* S4V5 [#87]: DFT-PBEsol cell volume per atom 13.7 A^3/atom; vs measured: volume 14.47 Å³/atom (diffraction)
* ordered In0.2Ga0.4Al0.4P [#20]: GFN1-xTB (tight binding) cell volume per atom 22.6 A^3/atom
* C12H12S4 [#14], P = 4 GPa: MACE-MPA-0+D3(BJ) (machine-learned potential) cell volume per atom 9.0 A^3/atom; vs measured: C12H12S4 (P21/c) at ambient pressure: volume 10.66 Å³/atom (296 K, diffraction)
* CuK3S2 [#141]: DFT-r2SCAN cell volume per atom 28.6 A^3/atom
* rutile NiF2 [P42/mnm]: SevenNet-0 (machine-learned potential) cell volume per atom 11.5 A^3/atom; vs measured: volume 11.12 Å³/atom (diffraction)
* BiCa2NbO6 [#12], uniaxial [010] strain of -1%: DFT-r2SCAN cell volume per atom 13.9 A^3/atom
* Hg5MgS2Te4 [#156], -1.2% isotropic strain within the (0001) plane: PET-MAD-S 1.6+D3(BJ) (machine-learned potential) cell volume per atom 30.9 A^3/atom
* AuBiTe [C2/c], +1.6% biaxial strain in the (001) plane: PET-MAD-S 1.6+D3(BJ) (machine-learned potential) (remark: doubtful: it relaxed to a cell whose proportions differ from the given one's by over 8%) cell volume per atom 28.1 A^3/atom
* ordered LiIn0.5Ga0.5SeTe [#1]: PET-OMAD-S+D3(BJ) (machine-learned potential) cell volume per atom 25.9 A^3/atom
* NiCu3O6 [Cmmm]: vdW-DF (remark: doubtful) cell volume per atom 10.8 A^3/atom
* Mn2Co21B6 [Fm-3m]: PET-OMat-S (machine-learned potential) cell volume per atom 9.6 A^3/atom
* GaInMgO4 [#160], -0.8% isotropic strain within the (0001) plane: DFT-PBEsol cell volume per atom 11.6 A^3/atom